- intermetallic Ti$_{4}$CrMoCo$_{2}$ (#51), 2 + 2 superlattice: r²SCAN density of states within about 0.4 eV of the Fermi level 0.750 states/eV per atom, spin polarisation near the Fermi level -13.30 %, largest spin moment on one atom 1.787 μB
- Si$_{4}$N$_{4}$SO (#8): GGA-PBEsol (remark: doubtful) hole mass (harmonic mean over directions) 2.296 m_e
- LaScAl2O6 (P4/mmm), 2 + 2 superlattice: r²SCAN density 5.468 g/cm³, mean distance to the nearest neighbour 1.988 Å, lattice constant a 3.701 Å, lattice constant c 14.80 Å, mean distance from La to its 12 nearest neighbours 2.654 Å, mean distance from Sc to its 12 nearest neighbours 2.580 Å
- zincblende ZnSe (#216): PET-MAD-S 1.6 (machine-learned potential) shear modulus (Hill average) 30.27 GPa, Young's modulus (Hill average) 77.84 GPa, elastic constant C11 86.45 GPa, elastic constant C12 47.57 GPa, elastic constant C44 40.74 GPa, Poisson's ratio (Hill average) 0.286; vs experiment: shear modulus = 29.1 GPa, Young's modulus = 70.3 GPa, C11 = 87.2 GPa (zinc blende), C12 = 48.8 GPa (298 K), C44 = 44.1 GPa (cubic ZnS structure), Poisson's ratio = 0.29
- Cr$_{2}$Co$_{2}$SiGe (#164), 4 + 4 superlattice: GGA-PBEsol density 7.801 g/cm³, mean distance to the nearest neighbour 2.361 Å, lattice constant a 4.003 Å, lattice constant c 19.79 Å, mean distance from Ge to its 11 nearest neighbours 2.529 Å, mean distance from Si to its 11 nearest neighbours 2.492 Å
- Ti$_{2}$C (titanium carbide) (#164): r²SCAN volume 13.3 Å³/atom
- hexagonal GaN: DD-RSH-CAM theoretical band gap 3.65 eV; vs experiment: band gap = 3.45 eV (wurtzite, 298 K)
- intermetallic Zr$_{4}$IrCu (#123): r²SCAN density 8.817 g/cm³, mean distance to the nearest neighbour 2.859 Å, lattice constant a 3.277 Å, lattice constant c 10.88 Å, mean distance from Zr to its 14 nearest neighbours 3.154 Å